First-principles data

In3P2As (space group Imm2) by DFT (PBEsol) → lowest q = 0 optical phonon frequency ν_opt (minus sign if imaginary) 56.07 cm-1
Mn3Ru3Ge2 (space group Amm2) by DFT (PBE) → ΔHf -0.03 eV atom⁻¹
NiCr3C4 (space group Pmmm) by PET-OMat-S (machine-learned potential) (remark: without LO-TO splitting) → maximum zone-center phonon frequency (no LO-TO splitting) 695 cm-1
Ta2HfN3 (space group P-6m2), lattice parameters set to Ta2NbN3 values by LDA (VWN) → computed energy gap 0.00 eV
ZnSnO2 (space group P4mm) by LDA+U (remark: doubtful) → CBM effective mass 0.34 m0
Ca4ScNbSe8 (space group C2/m) by PET-MAD-S 1.6 (machine-learned potential) → lowest q = 0 optical phonon frequency ν_opt (minus sign if imaginary) -158.9 cm-1
BaSrPb2O6 (space group Pmma), Pmma order with 33% unlike pairs by MACE-MPA-0 (machine-learned potential) → mean atomic volume 15.9 A^3/atom
In3AlN4 (space group Cm), +0.75% biaxial strain parallel to (001) by TPSS → mean atomic volume 14.6 A^3/atom
Ge9Si (space group R3m), -1.5% biaxial strain parallel to (0001) by GFN1-xTB (tight binding) → mean atomic volume 23.7 A^3/atom
Mo3IrCuAl3 (space group P3m1), +2% biaxial strain parallel to (0001) by DFT (PBEsol) → cell parameter a 4.329 Å, unit cell dimension c 7.820 Å, D_calc 8.171 g/cm3, mean nearest-neighbour distance 2.578 Å, minimum first-shell coordination distance d_min of Al 2.473 Å, maximum distance from Al to its first-shell neighbors 3.173 Å
MnFePd6 (space group Fm-3m), ε_biax = +3% in the (001) plane, all other strains zero by DFT (PBE) → magnetic moment 1.12 Bohr magnetons per atom
DyMnSi (space group Pnma) by DFT (PBE) → ΔHf -0.54 eV atom⁻¹
Sc5AlN6 (space group C2/m) by DFT (PBE) (remark: doubtful: the gap is so narrow that the bands may be inverted) → mh* (harmonic average over directions) 0.336 m0
Ga2LuAlO6 (space group R3), +1% uniaxial deformation along [0001] by r2SCAN meta-GGA → CBM effective mass 0.32 m0
In5N2Sb3 (space group I-4m2), +1.6% biaxial strain parallel to (001) by DFT (PBE) → mean atomic volume 27.1 A^3/atom
Al3GaO6 (space group R-3), R-3 ordering, 50% unlike pairs by rSCAN (remark: doubtful: it includes the strain energy of another functional's geometry) → total energy with respect to the R3-ordered phase 3.400 meV atom⁻¹
Sc3AlN4 (space group Cmmm), -1% uniaxial deformation along [001] by HSE06 hybrid DFT → computed energy gap 1.27 eV
ScAu2FeO4 (space group C2/m) by r2SCAN meta-GGA → cell parameter a 5.482 Å, b lattice parameter 3.143 Å, unit cell dimension c 12.21 Å, D_calc 8.815 g/cm3, mean nearest-neighbour distance 2.055 Å, β (conventional cell) 90.02 °
MgCoO2 (space group P3m1) by rigid-ion Morse (force field) → K0 117 GPa
Zn2SiGeSb4 (space group Pc) by r2SCAN meta-GGA → computed smallest direct gap 0.428 eV
InGaN2 (space group P3m1) by r2SCAN meta-GGA → mh* (harmonic average over directions) 0.242 m0
titanium monosulfide (space group P-6m2), +1% uniaxial deformation along [0001] by DFT (PBEsol) → cell parameter a 3.212 Å, unit cell dimension c 3.218 Å, D_calc 4.616 g/cm3, mean nearest-neighbour distance 2.455 Å, minimum first-shell coordination distance d_min of S 2.455 Å, maximum distance from S to its first-shell neighbors 2.455 Å [measured: unstrained TiS (P-6m2): a = 3.287, c = 3.21 Å (powder); unstrained TiS (P63/mmc): density 4.46 g/cm³]
MoReSe4, freestanding sheet by WC → N(E) within ~0.2 eV of EF 0.416 states/eV per atom
Pb2SiN2Cl2 (space group C2/m) by DFT (PBE) → D_calc 5.571 g/cm3, mean nearest-neighbour distance 2.206 Å, cell parameter a 11.20 Å, b lattice parameter 3.905 Å, unit cell dimension c 7.639 Å, β (conventional cell) 104.9 °
Ir3PdFe3 (space group R3) by PET-OMat-S (machine-learned potential) → modulus of rigidity (Hill average) 90.50 GPa, VRH Young's modulus 234.5 GPa, elastic stiffness constant C11 329.0 GPa, elastic stiffness constant C12 118.5 GPa, elastic stiffness constant C13 118.8 GPa, elastic stiffness constant C33 351.4 GPa
YbReMnSb2 (space group P3m1), external pressure of 4 GPa by MS2 → mean atomic volume 21.1 A^3/atom
rock-salt zirconium nitride (space group Fm-3m) by AM05 → mean atomic volume 11.8 A^3/atom [measured: volume 11.99 Å³/atom (diffraction)]
NbMoS2Se2 (space group P3m1) by LAK (remark: doubtful: it includes the strain energy of another functional's geometry) → ΔHf -0.87 eV atom⁻¹
CoPt2NiSi2 (space group R3m), external pressure of 3 GPa by WC → N(E) within ~0.2 eV of EF 0.646 states/eV per atom
Ca2SnTeO6 (space group C2/m), +1.5% biaxial strain in the (001) plane by DFT (PBE) → CBM effective mass 0.45 m0
GaSbTe3, freestanding sheet by rev-vdW-DF2 → VBM depth below vacuum 4.92 eV
SrHfRu4Si4 (space group C2/m), +0.8% biaxial strain parallel to (010) by DFT (PBEsol) → mean atomic volume 16.3 A^3/atom